Computed values

Compound	Space group	Case	experiment	Functional	Computed Eg [eV]
Ag2HgS2Se2Si	Fmm2	-	-	HISS+SOC	1.6
FSeZn	C2	-	-	HSE06	2.8
wurtzite AlN	P63mc	-	band gap = 6.19 eV (7 K)	PBEsol	4.1
orthorhombic tridymite (O2Si)	C2221	-	O2Si (hexagonal, P3121): band gap = 8.9 eV (direct)	r2SCAN	6.3
Ag2Br4InNa	P2/m	using the K2NaInBr4 cell parameters	-	r2SCAN	2.3
Mg4MoO10Te	Amm2	-	-	HSEsol	3.6
CdIrPbRh	F-43m	-	-	HSE06	0.0
AlGa3N3P	R3m	(0001) plane strained biaxially by -1%	-	HLE17	0.5
BeGe2MgP4	I-4	using the MgBeSi2P4 cell parameters	-	r2SCAN	1.4
CdAs2	I4122	-4.5% biaxial strain in the (110) plane	unstrained CdAs2 (I4122): band gap = 1.0 eV (298 K)	HSE06	1.0
chalcopyrite InLiSe2	-	-	InLiSe2 (orthorhombic, Pna21): band gap = 2.86 eV (direct)	RS-DDH	2.9
O12PbSe4Sn	P-1	-	-	WC	1.8